Calculated properties

| formula | space group | system | theory | CBM depth below vacuum [eV] | lab value |
|---|---|---|---|---|---|
| rock-salt SrO | Fm-3m | (110) surface, 9.0 Å film | LDA | 1.7 | SrO (Fm-3m): electron affinity 1 eV |
| Al2PSb | R3m | (11-20) surface, 4.1 Å film | PBEsol | 3.7 | - |
| rhombohedral caesium oxide (Cs2O) | R-3m, no. 166 | (11-20) facet, 6.4 Å thick film | PBE0@PBE | 1.1 | Cs2O (R-3m): electron affinity 0.6 eV |
| β-indium monoselenide | - | atomically thin sheet, 3L | PBE+D3(BJ) | 4.7 | InSe (layered, R3m): electron affinity 4.45 eV (few layers) |
| (100)-oriented orthorhombic MgCdZnO3 surface | Imm2, no. 44 | 6.7 Å thick film | PBEsol | 4.5 | - |
| (0001)-oriented β-silicon nitride surface | - | 5.8 Å thick film | HSE06@PBE | 3.4 | Si3N4 (amorphous): electron affinity 2 eV |
| (10-10)-oriented wurtzite zinc sulphide surface | - | 9.8 Å thick film | PBEsol | 3.7 | ZnS (phase not stated): electron affinity 3.9 eV (300 K) |
| (10-11)-oriented trigonal BaMg2Sb2 surface | P-3m1, no. 164 | 7.4 Å thick film | PBE | 3.6 | - |